Calculated properties

With DFT (PBEsol), we obtain for a neutral Co vacancy (VCo) in CoRb3H6 (space group Fm-3m, cubic) (40-atom cell) a mean outward shift of the defect site's first shell of neighbours of -0.452 Å and a largest shift of a host atom of 1.691 Å.

Calculations on the (100) surface of U2Fe2Sn (space group P4/mbm) (7.2 Å film) with MACE-MPA-0 (machine-learned potential) yield a surface energy of 1.45 J/m².

Calculations on a neutral S vacancy in Cd2OS (space group P3m1) (36-atom cell, from the pure elements) with SevenNet-l3i5 (machine-learned potential) yield a formation energy of 1.27 eV.

Calculations on BiSbOS2 (space group Cmc2_1, orthorhombic) with AM05 (remark: doubtful: it includes the strain energy of another functional's geometry) yield a formation energy of -0.54 eV per atom.

With DFT-LDA, we obtain for CuPd3Fe (001) (space group Cmcm, orthorhombic) (7.7 Å film) (remark: doubtful: it includes the strain energy of another functional's geometry) a surface energy of 2.20 J/m².

With DFT (PBEsol), we obtain for Zn4AgBa5 (space group P4/mmm, tetragonal) a density of states within about 0.2 eV of the Fermi level of 0.843 states/eV per atom.

Calculations on Bi2LaSb2 (100) (space group Cmcm, orthorhombic) (6.7 Å film) with r2SCAN meta-GGA (remark: doubtful: it includes the strain energy of another functional's geometry) yield a surface energy of 0.42 J/m².

Calculations on a Pd-for-Ir substitution (PdIr) (next to 6 Ga and 7 Ir) in GaIr2 (space group P2/m, monoclinic) (1 in 16) with DFT (PBEsol) yield a density of states within about 0.4 eV of the Fermi level of 0.552 states/eV per atom.

With r2SCAN meta-GGA, we obtain for a Ga-for-Ti substitution (GaTi) in Rh3Ti (space group Pm-3m, cubic) (1 in 8) a substitution energy of 1.34 eV.

With HSE06 hybrid DFT, we obtain for WMo5Si2 (space group P-4m2, tetragonal) a density of states within about 0.4 eV of the Fermi level of 0.361 states/eV per atom, a shear modulus (Hill average) of 150.5 GPa, a Young's modulus (Hill average) of 383.6 GPa, a highest zone-centre vibration of the computed cell of 347.2 cm⁻¹, an energy of mixing from Mo3Si and W3Si in the Pm-3n structure of -2.341 meV/atom and a Poisson's ratio (Hill average) of 0.274.

Calculations on Pt2ZnGe2 (space group P-3m1) with DFT (PBEsol) yield a formation energy of -0.36 eV per atom.

With DFT (PBEsol), we obtain for AlBaP2O8 (space group P-3m1, trigonal) a volume of 13.4 Å³ per atom.

Calculations on the (100) surface of In4GaTe4Se (space group Imm2) (4.3 Å film) with r2SCAN meta-GGA yield a calculated band gap of 0.00 eV.

Calculations on Y2Fe2CSn2 (space group C2/m) with r2SCAN meta-GGA yield a lowest optical phonon at the zone centre (negative if imaginary) of 85.76 cm⁻¹.

With HSE06+D3, we obtain for Mo2S2SeTe (space group Cm, monoclinic) a calculated band gap of 1.36 eV.

With HSE06 hybrid DFT, we obtain for InTlSr2I6 (space group R3, rhombohedral) a calculated widest gap near the Fermi level of 3.967 eV and a calculated gap between filled and empty levels of 3.967 eV.

With SOGGA, we obtain for CuCaO2 (space group P4/mmm, tetragonal) a density of states within about 0.4 eV of the Fermi level of 0.184 states/eV per atom.

With HISS, we obtain for L21 InAg2Y (110) (4.9 Å film) a density of states within about 0.2 eV of the Fermi level of 0.368 states/eV per atom.

With r2SCAN meta-GGA, we obtain for a neutral As vacancy (VAs) (site 6 of 6) in Al2Ga3InAs6 (space group P1, triclinic) (24-atom cell, from the pure elements) a formation energy of 3.91 eV.

With SevenNet-0 (machine-learned potential), we obtain for neutral interstitial Ti (Ti_i) in Ti2KF7 (space group Cmmm, orthorhombic) (30-atom cell, from the pure elements) a formation energy of 1.96 eV.

With DFT (PBEsol), we obtain for a Fe-for-Si substitution (FeSi) in orthorhombic zinc silicon nitride (12.5% Fe) a net spin moment of the cell of 4 μB and a largest spin moment on one atom of 2.815 μB.

Calculations on ZnAu2MgBa (100) (space group I-4m2, tetragonal) (8.7 Å film) with HSE06 hybrid DFT (remark: doubtful) yield a density of states within about 0.2 eV of the Fermi level of 0.481 states/eV per atom.

With r2SCAN meta-GGA, we obtain for Pt4SrBaGeSb3 (space group I2_12_12_1, orthorhombic) a density of 10.44 g/cm³, a mean distance to the nearest neighbour of 2.826 Å, a lattice constant a of 6.605 Å, a lattice constant b of 6.612 Å, a lattice constant c of 21.03 Å and a mean distance from Ba to its 18 nearest neighbours of 3.590 Å.

With HSE06 hybrid DFT, we obtain for CoMnGe (space group P6_3/mmc, hexagonal) a net magnetic moment of 1.49 μB per atom. Measurements on it find a net moment of 0.927 μB/atom.

With HSEsol, we obtain for the (010) surface of cobaltite (cobalt arsenic sulfide) (11.0 Å film) a calculated smallest direct gap of 1.038 eV.

Calculations on a (100) film of AgAlO2 (about 11 Å thick, with Au for the outermost Ag) with r2SCAN meta-GGA yield an ionization potential of 6.26 eV.

Calculations on CdZn3Ca4Ba4 (space group Cm, monoclinic) with PET-OMAD-S (machine-learned potential) yield a volume of 37.0 Å³ per atom.

Calculations on a H-for-O substitution (HO) (site 1 of 3) in Ruddlesden-Popper Fe2Sr3O7 (1 in 28) with r2SCAN meta-GGA yield a substitution energy of 1.95 eV.

Calculations on a neutral O vacancy (VO) (site 4 of 5) in Sn2MgO5 (space group Cmc2_1, orthorhombic) (32-atom cell) with RS-DDH yield a calculated widest gap near the Fermi level of 2.874 eV and a calculated gap between filled and empty levels of 2.874 eV.

With DFT (PBEsol), we obtain for Ga5Ge (010) (space group Cmmm, orthorhombic) (11.9 Å film) a surface energy of 0.64 J/m².

Calculations on Al2Ir6B (111) (space group Fm-3m, cubic) (4.5 Å film) with PET-OMAD-S (machine-learned potential) yield a surface energy of 2.39 J/m².

Calculations on the (100) surface of Rb2UO4 (space group I4/mmm) (4.3 Å film) with TASK yield an electron affinity of 1.16 eV.